ordered CuInSe1.5S0.5 (space group C2)
functional: r2SCAN+rVV10
aa component of the lattice thermal conductivity tensor at 300 K (BTE with r2SCAN force constants): 7.34 W/(m K)
r2SCAN lattice thermal conductivity κL in the b direction at 300 K from the phonon Boltzmann equation: 6.78 W/(m K)
r2SCAN BTE lattice thermal conductivity along c at 300 K: 6.94 W/(m K)
thermal-conductivity-weighted median phonon mean free path at 300 K from r2SCAN BTE calculations: 245.7 nm
isotope-pure κph at T = 300 K, averaged over directions (BTE, r2SCAN): 7.05 W/(m K)
Γ_4ph/Γ_total of heat-carrying phonons (r2SCAN+vdW, 300 K): 18.7 %

ScO2 (space group C2/m)
functional: DFT (r2SCAN)
aa component of the lattice thermal conductivity tensor at 300 K (BTE with r2SCAN force constants): 26.30 W/(m K)
r2SCAN lattice thermal conductivity κL in the b direction at 300 K from the phonon Boltzmann equation: 24.48 W/(m K)
r2SCAN BTE lattice thermal conductivity along c at 300 K: 22.37 W/(m K)
thermal-conductivity-weighted median phonon mean free path at 300 K from r2SCAN BTE calculations: 26.9 nm
isotope-pure κph at T = 300 K, averaged over directions (BTE, r2SCAN): 24.40 W/(m K)
fractional four-phonon contribution to the inverse lifetime of heat-carrying phonons at 300 K from Boltzmann transport theory at the r2SCAN level: 3.9 %

CaCdSeS (space group P3m1)
functional: r2SCAN+rVV10
aa component of the lattice thermal conductivity tensor at 300 K (BTE with r2SCAN force constants): 3.96 W/(m K)
r2SCAN lattice thermal conductivity κL in the b direction at 300 K from the phonon Boltzmann equation: 3.96 W/(m K)
r2SCAN BTE lattice thermal conductivity along c at 300 K: 2.71 W/(m K)
thermal-conductivity-weighted median phonon mean free path at 300 K from r2SCAN BTE calculations: 17.1 nm
isotope-pure κph at T = 300 K, averaged over directions (BTE, r2SCAN): 3.58 W/(m K)
fractional four-phonon contribution to the inverse lifetime of heat-carrying phonons at 300 K from Boltzmann transport theory at the r2SCAN level: 15.1 %

ordered chalcopyrite ZnSnP2
functional: DFT (r2SCAN)
aa component of the lattice thermal conductivity tensor at 300 K (BTE with r2SCAN force constants): 37.97 W/(m K)
r2SCAN lattice thermal conductivity κL in the b direction at 300 K from the phonon Boltzmann equation: 37.97 W/(m K)
r2SCAN BTE lattice thermal conductivity along c at 300 K: 38.88 W/(m K)
thermal-conductivity-weighted median phonon mean free path at 300 K from r2SCAN BTE calculations: 411.2 nm
isotope-pure κph at T = 300 K, averaged over directions (BTE, r2SCAN): 43.74 W/(m K)
fractional four-phonon contribution to the inverse lifetime of heat-carrying phonons at 300 K from Boltzmann transport theory at the r2SCAN level: 14.0 %
experiment: thermal conductivity = 4.2 W/(m K) (polycrystal, 300 K, flash thermal diffusivity)

Bi2SeS2 (space group R-3m)
functional: r2SCAN+rVV10
aa component of the lattice thermal conductivity tensor at 300 K (BTE with r2SCAN force constants): 3.11 W/(m K)
r2SCAN lattice thermal conductivity κL in the b direction at 300 K from the phonon Boltzmann equation: 3.11 W/(m K)
r2SCAN BTE lattice thermal conductivity along c at 300 K: 0.92 W/(m K)
thermal-conductivity-weighted median phonon mean free path at 300 K from r2SCAN BTE calculations: 31.1 nm
isotope-pure κph at T = 300 K, averaged over directions (BTE, r2SCAN): 2.39 W/(m K)
fractional four-phonon contribution to the inverse lifetime of heat-carrying phonons at 300 K from Boltzmann transport theory at the r2SCAN level: 9.0 %
experiment: Bi2SeS2 (Pnma): thermal conductivity = 0.87 W/(m K) (polycrystal, 99% dense, 295 K, less the electrons' part, laser flash), thermal conductivity = 0.72 W/(m K) (polycrystal, 98% dense, 295 K, less the electrons' part, laser flash)

Sr3Sc4O9 (space group R3)
functional: DFT (r2SCAN)
aa component of the lattice thermal conductivity tensor at 300 K (BTE with r2SCAN force constants): 2.05 W/(m K)
r2SCAN lattice thermal conductivity κL in the b direction at 300 K from the phonon Boltzmann equation: 2.05 W/(m K)
r2SCAN BTE lattice thermal conductivity along c at 300 K: 2.54 W/(m K)
thermal-conductivity-weighted median phonon mean free path at 300 K from r2SCAN BTE calculations: 11.2 nm
isotope-pure κph at T = 300 K, averaged over directions (BTE, r2SCAN): 2.22 W/(m K)
fractional four-phonon contribution to the inverse lifetime of heat-carrying phonons at 300 K from Boltzmann transport theory at the r2SCAN level: 14.9 %

HfAsSe (space group Immm)
functional: DFT (r2SCAN)
remark: without scattering by electrons; metallic, and in good metals electrons carry most of the heat; the lattice part leaves out scattering by electrons, so may be too high
aa component of the lattice thermal conductivity tensor at 300 K (BTE with r2SCAN force constants): 15.40 W/(m K)
r2SCAN lattice thermal conductivity κL in the b direction at 300 K from the phonon Boltzmann equation: 11.43 W/(m K)
r2SCAN BTE lattice thermal conductivity along c at 300 K: 8.68 W/(m K)
isotope-pure κph at T = 300 K, averaged over directions (BTE, r2SCAN): 12.34 W/(m K)
maximum directional lattice thermal conductivity at 300 K from the Boltzmann transport equation with r2SCAN: 15.40 W/(m K)

LuYO2(O2) (space group Cm)
functional: DFT (r2SCAN)
aa component of the lattice thermal conductivity tensor at 300 K (BTE with r2SCAN force constants): 17.86 W/(m K)
r2SCAN lattice thermal conductivity κL in the b direction at 300 K from the phonon Boltzmann equation: 16.75 W/(m K)
r2SCAN BTE lattice thermal conductivity along c at 300 K: 12.53 W/(m K)
thermal-conductivity-weighted median phonon mean free path at 300 K from r2SCAN BTE calculations: 55.6 nm
isotope-pure κph at T = 300 K, averaged over directions (BTE, r2SCAN): 15.72 W/(m K)
fractional four-phonon contribution to the inverse lifetime of heat-carrying phonons at 300 K from Boltzmann transport theory at the r2SCAN level: 2.8 %

pyrite-type ZnSe2 (space group Pa-3)
functional: DFT (r2SCAN)
aa component of the lattice thermal conductivity tensor at 300 K (BTE with r2SCAN force constants): 1.43 W/(m K)
r2SCAN lattice thermal conductivity κL in the b direction at 300 K from the phonon Boltzmann equation: 1.43 W/(m K)
r2SCAN BTE lattice thermal conductivity along c at 300 K: 1.43 W/(m K)
thermal-conductivity-weighted median phonon mean free path at 300 K from r2SCAN BTE calculations: 11.1 nm
isotope-pure κph at T = 300 K, averaged over directions (BTE, r2SCAN): 1.43 W/(m K)
fractional four-phonon contribution to the inverse lifetime of heat-carrying phonons at 300 K from Boltzmann transport theory at the r2SCAN level: 12.0 %

rock-salt SrO (space group Fm-3m)
functional: DFT (r2SCAN)
aa component of the lattice thermal conductivity tensor at 300 K (BTE with r2SCAN force constants): 13.44 W/(m K)
r2SCAN lattice thermal conductivity κL in the b direction at 300 K from the phonon Boltzmann equation: 13.44 W/(m K)
r2SCAN BTE lattice thermal conductivity along c at 300 K: 13.44 W/(m K)
thermal-conductivity-weighted median phonon mean free path at 300 K from r2SCAN BTE calculations: 101.4 nm
isotope-pure κph at T = 300 K, averaged over directions (BTE, r2SCAN): 13.48 W/(m K)
fractional four-phonon contribution to the inverse lifetime of heat-carrying phonons at 300 K from Boltzmann transport theory at the r2SCAN level: 11.7 %
experiment: thermal conductivity = 10 W/(m K) (ceramic, 298 K), thermal conductivity = 10 W/(m K) (300 K)

Mg5CdO6 (space group C2/m)
functional: DFT (r2SCAN)
aa component of the lattice thermal conductivity tensor at 300 K (BTE with r2SCAN force constants): 9.46 W/(m K)
r2SCAN lattice thermal conductivity κL in the b direction at 300 K from the phonon Boltzmann equation: 8.16 W/(m K)
r2SCAN BTE lattice thermal conductivity along c at 300 K: 10.00 W/(m K)
thermal-conductivity-weighted median phonon mean free path at 300 K from r2SCAN BTE calculations: 42.8 nm
isotope-pure κph at T = 300 K, averaged over directions (BTE, r2SCAN): 9.38 W/(m K)
fractional four-phonon contribution to the inverse lifetime of heat-carrying phonons at 300 K from Boltzmann transport theory at the r2SCAN level: 6.9 %

Cd2Ta2O7 (space group Fd-3m)
functional: DFT (r2SCAN)
aa component of the lattice thermal conductivity tensor at 300 K (BTE with r2SCAN force constants): 2.14 W/(m K)
r2SCAN lattice thermal conductivity κL in the b direction at 300 K from the phonon Boltzmann equation: 2.14 W/(m K)
r2SCAN BTE lattice thermal conductivity along c at 300 K: 2.14 W/(m K)
thermal-conductivity-weighted median phonon mean free path at 300 K from r2SCAN BTE calculations: 2.7 nm
isotope-pure κph at T = 300 K, averaged over directions (BTE, r2SCAN): 2.15 W/(m K)
fractional four-phonon contribution to the inverse lifetime of heat-carrying phonons at 300 K from Boltzmann transport theory at the r2SCAN level: 27.4 %

Sc2InO (space group Cmcm)
functional: DFT (r2SCAN)
remark: without scattering by electrons; metallic, and in good metals electrons carry most of the heat; the lattice part leaves out scattering by electrons, so may be too high
aa component of the lattice thermal conductivity tensor at 300 K (BTE with r2SCAN force constants): 12.78 W/(m K)
r2SCAN lattice thermal conductivity κL in the b direction at 300 K from the phonon Boltzmann equation: 4.73 W/(m K)
r2SCAN BTE lattice thermal conductivity along c at 300 K: 13.88 W/(m K)
isotope-pure κph at T = 300 K, averaged over directions (BTE, r2SCAN): 10.48 W/(m K)
maximum directional lattice thermal conductivity at 300 K from the Boltzmann transport equation with r2SCAN: 13.88 W/(m K)

K2PdP2 (space group Cmcm)
functional: DFT (r2SCAN)
aa component of the lattice thermal conductivity tensor at 300 K (BTE with r2SCAN force constants): 0.97 W/(m K)
r2SCAN lattice thermal conductivity κL in the b direction at 300 K from the phonon Boltzmann equation: 0.80 W/(m K)
r2SCAN BTE lattice thermal conductivity along c at 300 K: 1.45 W/(m K)
thermal-conductivity-weighted median phonon mean free path at 300 K from r2SCAN BTE calculations: 9.7 nm
isotope-pure κph at T = 300 K, averaged over directions (BTE, r2SCAN): 1.08 W/(m K)
fractional four-phonon contribution to the inverse lifetime of heat-carrying phonons at 300 K from Boltzmann transport theory at the r2SCAN level: 14.7 %

Sm2(CN2)3 (space group R-3c)
functional: DFT (r2SCAN)
aa component of the lattice thermal conductivity tensor at 300 K (BTE with r2SCAN force constants): 1.48 W/(m K)
r2SCAN lattice thermal conductivity κL in the b direction at 300 K from the phonon Boltzmann equation: 1.48 W/(m K)
r2SCAN BTE lattice thermal conductivity along c at 300 K: 2.75 W/(m K)
thermal-conductivity-weighted median phonon mean free path at 300 K from r2SCAN BTE calculations: 11.9 nm
isotope-pure κph at T = 300 K, averaged over directions (BTE, r2SCAN): 1.91 W/(m K)
fractional four-phonon contribution to the inverse lifetime of heat-carrying phonons at 300 K from Boltzmann transport theory at the r2SCAN level: 43.6 %

KLiZnS2 (space group I-4m2)
functional: r2SCAN+rVV10
aa component of the lattice thermal conductivity tensor at 300 K (BTE with r2SCAN force constants): 4.31 W/(m K)
r2SCAN lattice thermal conductivity κL in the b direction at 300 K from the phonon Boltzmann equation: 4.31 W/(m K)
r2SCAN BTE lattice thermal conductivity along c at 300 K: 1.75 W/(m K)
thermal-conductivity-weighted median phonon mean free path at 300 K from r2SCAN BTE calculations: 21.7 nm
isotope-pure κph at T = 300 K, averaged over directions (BTE, r2SCAN): 3.53 W/(m K)
fractional four-phonon contribution to the inverse lifetime of heat-carrying phonons at 300 K from Boltzmann transport theory at the r2SCAN level: 19.8 %